DFT results

At the HSE06+BSE level, beta-BaHfO8P2 shows a binding energy of the first direct exciton of 1.218 eV, a first bright exciton energy E_X of 5.465 eV, a strong optical absorption onset E_onset at 10 μm⁻¹ of 5.344 eV, a reflectivity at 589 nm of 7.413 % and a RI at 589 nm of 1.748.
According to DFT (r2SCAN), Pd5Si2 (#15) has an E_form of -0.60 eV atom⁻¹.
According to hybrid DFT (HSE06), As4CdMgSi2 (#82) has a theoretical band-gap energy of 1.95 eV.
According to PET-MAD-S 1.6+D3(BJ) (machine-learned potential), AsGeSe (#52) (under biaxial strain of +1.5% in the (001) plane) has a volume of 26.0 Å^3/atom. In experiments on unstrained AsGeSe (Pnna), the volume is 24.94 Å³/atom (diffraction).
At the r2SCAN0+SOC level, sodium hexafluorotantalate (#132) shows a theoretical E_g^dir of 9.645 eV.
At the DFT (LDA) level, C5H4I2OS2 (#15) (remark: doubtful: it includes the strain energy of another functional's geometry) shows an E_form of -0.20 eV atom⁻¹.
At the hybrid DFT (HSE06) level, BaBr4H2Sr (#1) (ordered P1 structure with 50% unlike-atom pairs) shows a volume of 29.0 Å^3/atom.
According to DFT (r2SCAN), lanthanum gadolinium oxide (#13) has a maximum site-projected spin moment of 6.751 μB.